DFT results

Within MS0, PtBaTe<sub>6</sub> (No. 2) is found to have a volume per atom of 42.1 Å³/atom.
Within LDA, GaGeO<sub>3</sub> (No. 162) (-1.2% uniaxial strain parallel to [11-20]) is found to have a volume per atom of 12.1 Å³/atom.
Zn<sub>2</sub>Cd<sub>6</sub>SSe<sub>7</sub> (No. 156) (+1.5% isotropic strain within the (0001) plane) was studied in HISS, where its volume per atom equals 27.1 Å³/atom.
Within r²SCAN, AlBN<sub>2</sub> (No. 26) (-2.4% isotropic strain within the (100) plane) is found to have a volume per atom of 7.8 Å³/atom.
CuSc<sub>2</sub>La (No. 99) was studied in LDA, where its volume per atom equals 22.1 Å³/atom.
Within PBEsol, TiSi3C4 (R3m) (at 16 GPa) is found to have a volume per atom of 10.2 Å³/atom.
Within MACE-MPA-0 (machine-learned potential), SnGeSSe (No. 160) is found to have a volume per atom of 24.6 Å³/atom.
TlKRb<sub>2</sub>Cl<sub>4</sub> (No. 10) was studied in N12, where its volume per atom equals 34.2 Å³/atom.
InEu<sub>3</sub>O (No. 221) was studied in HSE06, where its volume per atom equals 27.1 Å³/atom.
Within LDA, Al<sub>3</sub>Rh<sub>4</sub>Ti (No. 123) is found to have a volume per atom of 13.2 Å³/atom.
TaScO<sub>4</sub> (No. 12) was studied in PBEsol, where its volume per atom equals 13.6 Å³/atom.
L12 PtFe<sub>3</sub> was studied in EAM (force field), where its volume per atom equals 11.9 Å³/atom. Experiment gives it a volume of 14.49 Å³/atom (diffraction).